r²SCAN gives trigonal Cd$_2$HgSeTe$_2$ (P3m1, no. 156) a lattice constant a of 4.544 Å and a c of 22.24 Å.
Experiment gives SrSeO3 (P21/m) a = 6.57, b = 5.475, c = 4.455 Å (295 K, combined X-ray and neutron powder diffraction, on the paper's own axes). r²SCAN gives SrSeO3 (P21/m) a lattice constant a of 4.469 Å, a unit-cell parameter b of 5.487 Å, a c of 6.555 Å, a mass per unit volume of 4.642 g cm⁻³, a mean NN distance of 1.891 Å and a lattice angle β of the conventional cell of 107.2 deg.
r2SCAN+D3(BJ) predicts that Sc on the Hf site (ScHf) in trigonal ordered Hf$_{0.5}$Ti$_{0.5}$Se$_2$ (P$\bar{3}$m1, no. 164) (1 out of 6) has a lattice constant a of 3.652 Å, a c of 24.22 Å, an average nearest-neighbor distance at the 6-coordinate dopant site of 2.662 Å and a volume change per atom of -1.027 %.
r²SCAN predicts that hexagonal Hf$_5$In (P$\bar{6}$2m, no. 189) has a lattice constant a of 5.481 Å and a c of 5.084 Å.
r²SCAN predicts that In on the Si site (InSi) in trigonal AlCo$_2$Si$_2$ (P$\bar{3}$m1, no. 164) (1 out of 18) has a lattice constant a of 3.914 Å, a c of 4.622 Å, an average nearest-neighbor distance at the 11-coordinate dopant site of 2.661 Å and a volume change per atom of 1.912 %.
Experimentally, SiSe2 (Ibam) has a = 5.76, b = 6.03, c = 9.76 Å (diffraction, on the paper's own axes). r2SCAN+D3(BJ) gives orthorhombic silicon diselenide a lattice constant a of 5.938 Å, a unit-cell parameter b of 9.704 Å and a c of 5.840 Å.
r²SCAN gives Co on the Cu site (CoCu) in tetragonal Cu$_2$Pt$_9$W (P4/mmm, no. 123) (1 out of 8) a lattice constant a of 3.899 Å, a c of 11.62 Å, an average nearest-neighbor distance at the 12-coordinate dopant site of 2.751 Å and a volume change per atom of 0.073 %.
r²SCAN gives orthorhombic In$_5$Rh (Pmma, no. 51) a lattice constant a of 8.891 Å, a unit-cell parameter b of 4.124 Å and a c of 7.419 Å.
r²SCAN gives Rb3KS2 (P-4m2) a lattice constant a of 5.435 Å and a c of 7.685 Å.
r²SCAN gives Se on the Po site (SePo) in rock salt strontium polonide (1 out of 16) a lattice constant a of 6.823 Å, an average nearest-neighbor distance at the 6-coordinate dopant site of 3.280 Å and a volume change per atom of -1.497 %.
r²SCAN predicts that B on the N site (BN) (next to 1 Hf, 4 Nb and 1 Ti) in tetragonal HfN$_4$NbTi$_2$ (P4mm, no. 99) (1 out of 16) has a lattice constant a of 3.106 Å, a c of 8.749 Å, an average nearest-neighbor distance at the 6-coordinate dopant site of 2.161 Å and a volume change per atom of 1.134 %.
r²SCAN predicts that Ag on the Ta site (AgTa) (3-fold site) in epsilon-tantalum nitride (P$\bar{6}$2m, no. 189) (1 out of 18) has a lattice constant a of 5.223 Å, a c of 2.901 Å, an average nearest-neighbor distance at the 3-coordinate dopant site of 2.180 Å and a volume change per atom of 0.582 %.
r²SCAN gives monoclinic In$_3$N$_2$P (Cc, no. 9) a lattice constant a of 11.20 Å, a unit-cell parameter b of 6.515 Å and a c of 7.058 Å.
Experiment gives LaGaO3 (R-3c) a = 5.543, c = 13.437 Å (trigonal). HSE predicts that rhombohedral lanthanum gallate (R$\bar{3}$c, no. 167) has a lattice constant a of 5.526 Å and a c of 13.32 Å.
r²SCAN gives Pd substituting for Co (site 2 of 2) in Co2NiCuAl4 (Pmm2) (1 in 8) a lattice constant a of 2.848 Å, a unit-cell parameter b of 4.089 Å, a c of 8.210 Å, an average nearest-neighbor distance at the 8-coordinate dopant site of 2.539 Å and a volume change per atom of 1.644 %.
r²SCAN predicts that Hg on the Ga site (HgGa) (site 2 of 2) in orthorhombic Ga$_2$N$_3$Sc (Cmc2$_1$, no. 36) (1 out of 8) has a lattice constant a of 3.317 Å, a unit-cell parameter b of 17.45 Å, a c of 5.275 Å, an average nearest-neighbor distance at the 4-coordinate dopant site of 2.216 Å and a volume change per atom of 3.651 %.
As measured, PdAl (Pm-3m) has a = 3.043 Å (CsCl type, high-temperature modification, X-ray diffraction) and a density of 7.812 g/cm³ (cubic, phase stable above 1128 K, X-ray). r²SCAN gives B2 PdAl (Pm-3m) a lattice constant a of 3.052 Å, a mass per unit volume of 7.796 g cm⁻³, a mean NN distance of 2.643 Å and a mean Al–neighbor distance (8 nearest neighbors) of 2.643 Å.
r²SCAN predicts that Sr2PdLiAs2 (Amm2) has a lattice constant a of 8.643 Å, a unit-cell parameter b of 4.349 Å, a c of 7.542 Å, a mass per unit volume of 5.136 g cm⁻³, a mean NN distance of 2.769 Å and a mean Li–neighbor distance (3 nearest neighbors) of 2.512 Å.
r²SCAN predicts that Ga on the As site (GaAs) (4-fold site) in orthorhombic As$_3$MgRh$_4$Sr$_2$ (C222, no. 21) (1 out of 9) has a lattice constant a of 5.910 Å, a unit-cell parameter b of 5.911 Å, a c of 10.75 Å, an average nearest-neighbor distance at the 4-coordinate dopant site of 2.580 Å and a volume change per atom of 0.307 %.
r²SCAN gives InGaAl2N4 (C2/m) a lattice constant a of 10.01 Å, a unit-cell parameter b of 2.998 Å and a c of 5.232 Å.
r2SCAN+D3(BJ) gives 1T-silicon ditelluride (P$\bar{3}$m1, no. 164) a lattice constant a of 3.780 Å and a c of 6.733 Å.
r²SCAN gives Cd on the Ag site (CdAg) in tetragonal AgGa$_2$Se$_4$ (P$\bar{4}$2m, no. 111) (1 out of 4) a lattice constant a of 5.363 Å, a c of 6.249 Å, an average nearest-neighbor distance at the 4-coordinate dopant site of 2.646 Å and a volume change per atom of 0.790 %.
GGA-PBEsol gives triclinic Ca$_3$Cu$_8$Ga$_3$ (P$\bar{1}$, no. 2) a lattice constant a of 4.183 Å, a unit-cell parameter b of 7.744 Å and a c of 7.902 Å.
r²SCAN predicts that monoclinic Pt$_4$Si$_4$Ti$_3$Zr (Pm, no. 6) has a lattice constant a of 6.432 Å, a unit-cell parameter b of 3.823 Å and a c of 7.402 Å.
HSE gives Sr on the Cs site (SrCs) (19-fold site) in hexagonal Cs$_2$F$_6$GaNa (1 out of 8) a lattice constant a of 6.314 Å, a c of 30.71 Å, an average nearest-neighbor distance at the 19-coordinate dopant site of 3.455 Å and a volume change per atom of 1.121 %.
GGA-PBEsol predicts that Er substituting for Hf in cubic Hf3N4 (I-43d) (1 in 12) has a lattice constant a of 6.676 Å, an average nearest-neighbor distance at the 8-coordinate dopant site of 2.366 Å and a volume change per atom of 1.121 %.
r²SCAN gives Ti on the Nb site (Ti$_{\mathrm{Nb}}$) in cubic NbV$_2$ (Fd$\bar{3}$m, no. 227) (1 out of 8) a lattice constant a of 7.117 Å, an average nearest-neighbor distance at the 16-coordinate dopant site of 2.969 Å and a volume change per atom of -0.386 %.
r²SCAN gives CaIn2TiO6 (R3) a lattice constant a of 5.448 Å and a c of 14.53 Å.
HSE gives Pd on the Si site (PdSi) in orthorhombic magnesium orthosilicate (Mg$_2$SiO$_4$) (Cmc2$_1$, no. 36) (16.7% Pd substitution) a lattice constant a of 2.791 Å, a unit-cell parameter b of 9.429 Å, a c of 9.437 Å, an average nearest-neighbor distance at the 6-coordinate dopant site of 1.975 Å and a volume change per atom of 2.618 %.
HSE gives Ga on the As site (GaAs) in hexagonal As$_2$Ba$_3$Ca$_3$P$_4$ (P$\bar{6}$2m, no. 189) (1 out of 6) a lattice constant a of 8.076 Å, a c of 6.308 Å, an average distance from the dopant atom to the nearest neighboring atom of 2.605 Å and a volume change per atom of 0.596 %.
r²SCAN gives Al on the Ga site (AlGa) in tetragonal BaGa$_2$MgZn (I$\bar{4}$m2, no. 119) (25% Al substitution) a lattice constant a of 4.608 Å, a c of 11.29 Å, an average nearest-neighbor distance at the 5-coordinate dopant site of 2.756 Å and a volume change per atom of 1.237 %.
GGA-PBEsol gives trigonal NiRh$_2$ (P$\bar{3}$m1, no. 164) a lattice constant a of 2.636 Å, a c of 12.60 Å, a mass per unit volume of 11.59 g cm⁻³, a mean NN distance of 2.545 Å and a minimum nearest-neighbour distance of 2.441 Å.